ordered Sn$_{0.625}$Si$_{0.375}$ in P$\bar{4}$3m was studied in DFT (LDA) (remark: doubtful: the gap is so narrow that the bands may be crossed or inverted), where its computed smallest direct gap equals 0.097 eV.

Within DFT (PBE), K$_{2}$PtH$_{4}$ in I4/mmm is found to have a computed smallest direct gap of 2.630 eV.

Within HSEsol, Li$_{2}$ThN$_{2}$ in P$\bar{3}$ (at 6 GPa) is found to have a computed smallest direct gap of 3.383 eV.

Within AM05, BaSrZr$_{2}$O$_{6}$ in Amm2 (+2% biaxial strain in the (001) plane, other dimensions held) is found to have a computed smallest direct gap of 3.360 eV.

Within DFT (PBE), kesterite Cu$_{2}$ZnSnS$_{4}$ (+2.25% shear strain between [100] and [001]) (remark: doubtful: the gap is so narrow that the bands may be crossed or inverted) is found to have a computed smallest direct gap of 0.069 eV.

Within GLLB-SC, Cs$_{2}$AgBiBr$_{6}$ double perovskite is found to have a computed smallest direct gap of 3.358 eV. When Cs2AgBiBr6 (Fm-3m) is measured, the smallest direct gap is 2.5 eV (film, optical absorption).

Within HSE06@PBE, CaPbO$_{3}$ in I4/mcm is found to have a computed smallest direct gap of 0.960 eV.

Within hybrid DFT (HSE06), In2PAs in P-4m2 is found to have a computed smallest direct gap of 0.970 eV.

Within HSE06@PBE, Ba$_{2}$YGaTe$_{5}$ in Cmc2$_{1}$ (-1.2% uniaxial strain along [001]) is found to have a computed smallest direct gap of 0.903 eV. Experimentally, unstrained Ba2YGaTe5 (Cmc21) has a band gap of 1.08 eV (powder, diffuse reflectance).

Within HSE06@PBE, In$_{4}$Ga$_{2}$P$_{5}$As in Pm is found to have a computed smallest direct gap of 1.001 eV.

Ba$_{2}$ZrPbO$_{6}$ in P4/mmm was studied in DFT (LDA), where its computed smallest direct gap equals 0.541 eV.

InAlO3 in P63/mmc (+1% uniaxial strain along [0001]) was studied in GW (G0W0@PBEsol), where its computed smallest direct gap equals 4.414 eV.